- Pb<sub>6</sub>CdSe<sub>7</sub> in I4/mmm, biaxial ε<sub>∥</sub> = +0.5%, (110) plane: HSE06 lattice parameter a 4.351 Å, cell parameter along the c axis 42.80 Å, D<sub>calc</sub> 7.822 g cm⁻³, avg. NN distance r<sub>NN</sub> 2.921 Å, shortest Cd nearest-neighbour distance 2.760 Å, distance from cadmium to the furthest atom in its first coordination sphere 3.086 Å
- Hf<sub>2</sub>ZrTiO<sub>8</sub> in Imm2: HSE06 lattice parameter a 6.733 Å, cell length b 6.752 Å, cell parameter along the c axis 6.309 Å, D<sub>calc</sub> 7.226 g cm⁻³, avg. NN distance r<sub>NN</sub> 2.008 Å
- Ta<sub>4</sub>NbW in C2/m, biaxial ε<sub>∥</sub> = -1.6%, (010) plane: r2SCAN lattice parameter a 10.22 Å, cell length b 3.319 Å, cell parameter along the c axis 6.472 Å, D<sub>calc</sub> 15.95 g cm⁻³, avg. NN distance r<sub>NN</sub> 2.791 Å, shortest Nb nearest-neighbour distance 2.815 Å
- Ag<sub>2</sub>GeS<sub>3</sub> in Cmc2<sub>1</sub>: PBEsol lattice parameter a 11.68 Å, cell length b 6.894 Å, cell parameter along the c axis 6.433 Å, D<sub>calc</sub> 4.932 g cm⁻³, avg. NN distance r<sub>NN</sub> 2.305 Å; vs lab value: a = 11.79, b = 7.075, c = 6.342 Å (powder XRD refinement, on the paper's own axes), density = 4.828 g/cm³ (orthorhombic, calculated from lattice parameters, X-ray)
- InAl3P2Sb2 in Cmm2: r2SCAN lattice parameter a 8.328 Å, cell length b 8.392 Å, cell parameter along the c axis 5.934 Å, D<sub>calc</sub> 4.014 g cm⁻³, avg. NN distance r<sub>NN</sub> 2.502 Å
- Pb3S2Se in I4/mmm, at 1 GPa: HSE06 lattice parameter a 4.246 Å, cell parameter along the c axis 18.00 Å, D<sub>calc</sub> 7.827 g cm⁻³, avg. NN distance r<sub>NN</sub> 2.960 Å, shortest Se nearest-neighbour distance 3.003 Å, distance from selenium to the furthest atom in its first coordination sphere 3.057 Å
- Cs<sub>3</sub>ClI<sub>2</sub> in P-3m1: HSE06 lattice parameter a 5.318 Å, cell parameter along the c axis 13.17 Å, D<sub>calc</sub> 3.542 g cm⁻³, avg. NN distance r<sub>NN</sub> 3.734 Å
- TaMo<sub>6</sub> in R-3m: r2SCAN lattice parameter a 4.483 Å, cell parameter along the c axis 19.21 Å, D<sub>calc</sub> 11.28 g cm⁻³, avg. NN distance r<sub>NN</sub> 2.714 Å, shortest Ta nearest-neighbour distance 2.754 Å, distance from tantalum to the furthest atom in its first coordination sphere 2.768 Å
- GeSi<sub>2</sub> in Imma, at 2 gigapascals: r2SCAN lattice parameter a 3.869 Å, cell length b 11.61 Å, cell parameter along the c axis 5.470 Å, D<sub>calc</sub> 3.483 g cm⁻³, avg. NN distance r<sub>NN</sub> 2.353 Å, shortest Ge nearest-neighbour distance 2.384 Å
- Cl (chlorine) in Fmmm, at 2 gigapascals: r²SCAN+D3(BJ) lattice parameter a 3.697 Å, cell length b 6.130 Å, cell parameter along the c axis 8.800 Å, avg. NN distance r<sub>NN</sub> 2.001 Å, average distance from the Cl site to its first coordination shell 2.001 Å
- In<sub>2</sub>Al<sub>3</sub>As<sub>3</sub>P<sub>2</sub> in R3m, biaxial ε<sub>∥</sub> = +1%, (0001) plane: r2SCAN lattice parameter a 4.122 Å, cell parameter along the c axis 49.64 Å, D<sub>calc</sub> 4.074 g cm⁻³, avg. NN distance r<sub>NN</sub> 2.444 Å, shortest As nearest-neighbour distance 2.462 Å, distance from arsenic to the furthest atom in its first coordination sphere 2.643 Å
- RuO<sub>2</sub> (ruthenium dioxide) in Pa-3: r2SCAN lattice parameter a 4.838 Å, D<sub>calc</sub> 7.805 g cm⁻³, avg. NN distance r<sub>NN</sub> 1.981 Å; vs lab value: a = 4.859 Å (time-of-flight neutron powder diffraction); RuO2 (tetragonal, P42/mnm): density = 7200 kg/m³
- KRhSe2 in R3m: r2SCAN lattice parameter a 3.840 Å, cell parameter along the c axis 21.64 Å, D<sub>calc</sub> 5.407 g cm⁻³, avg. NN distance r<sub>NN</sub> 2.706 Å
- ScAlTa<sub>2</sub>O<sub>8</sub> in Cmmm: HSE06 lattice parameter a 6.466 Å, cell length b 6.717 Å, cell parameter along the c axis 6.119 Å, D<sub>calc</sub> 7.021 g cm⁻³, avg. NN distance r<sub>NN</sub> 1.957 Å
- Sn<sub>5</sub>Ge<sub>4</sub>Si in Imm2, at 6 gigapascals: r2SCAN lattice parameter a 4.181 Å, cell length b 4.183 Å, cell parameter along the c axis 29.70 Å, D<sub>calc</sub> 5.832 g cm⁻³, avg. NN distance r<sub>NN</sub> 2.538 Å, shortest Sn nearest-neighbour distance 2.568 Å
- ZnCdCl<sub>4</sub> in P222<sub>1</sub>: r2SCAN (remark: doubtful: two programs disagree under PBEsol) lattice parameter a 5.572 Å, cell parameter along the c axis 5.495 Å
- La<sub>3</sub>AlO in Pm-3m: r2SCAN lattice parameter a 5.035 Å, D<sub>calc</sub> 5.981 g cm⁻³, avg. NN distance r<sub>NN</sub> 2.726 Å; vs lab value: a = 5.032 Å (X-ray powder diffraction)
- ThOsH6 in R-3m, at 2 GPa: r2SCAN lattice parameter a 4.523 Å, cell parameter along the c axis 11.53 Å, D<sub>calc</sub> 10.44 g cm⁻³, avg. NN distance r<sub>NN</sub> 1.782 Å, shortest H nearest-neighbour distance 1.681 Å, distance from hydrogen to the furthest atom in its first coordination sphere 1.681 Å
- CuPt<sub>4</sub> in I4/m: r2SCAN lattice parameter a 6.137 Å, cell parameter along the c axis 3.885 Å, D<sub>calc</sub> 19.16 g cm⁻³, avg. NN distance r<sub>NN</sub> 2.702 Å, average nearest-neighbor distance around Cu (CN = 12) 2.739 Å
- CaLaAlSi in Amm2: r2SCAN lattice parameter a 4.120 Å, cell length b 4.600 Å, cell parameter along the c axis 11.35 Å, D<sub>calc</sub> 3.613 g cm⁻³, avg. NN distance r<sub>NN</sub> 2.882 Å, average nearest-neighbor distance around Al (CN = 2) 2.571 Å
- FrLaO<sub>2</sub> in P6<sub>3</sub>/mmc: HSE06 lattice parameter a 3.785 Å, cell parameter along the c axis 14.02 Å, D<sub>calc</sub> 7.522 g cm⁻³, avg. NN distance r<sub>NN</sub> 2.657 Å
- BaCaS<sub>2</sub> in R-3m, biaxial ε<sub>∥</sub> = +1.6%, (0001) plane: HSE06 lattice parameter a 4.341 Å, cell parameter along the c axis 20.82 Å, D<sub>calc</sub> 3.542 g cm⁻³, avg. NN distance r<sub>NN</sub> 3.001 Å, shortest Ca nearest-neighbour distance 2.949 Å, distance from calcium to the furthest atom in its first coordination sphere 2.949 Å
- Hf<sub>3</sub>Se<sub>4</sub>Te<sub>2</sub> in C2/m, biaxial ε<sub>∥</sub> = -4.5%, (100) plane: r²SCAN+D3(BJ) lattice parameter a 15.69 Å, cell length b 3.659 Å, cell parameter along the c axis 8.745 Å, D<sub>calc</sub> 7.628 g cm⁻³, avg. NN distance r<sub>NN</sub> 2.688 Å, shortest Se nearest-neighbour distance 2.635 Å
- W<sub>3</sub>MoC<sub>4</sub> in Amm2: r2SCAN lattice parameter a 2.912 Å, cell length b 5.663 Å, cell parameter along the c axis 10.09 Å, D<sub>calc</sub> 13.89 g cm⁻³, avg. NN distance r<sub>NN</sub> 2.195 Å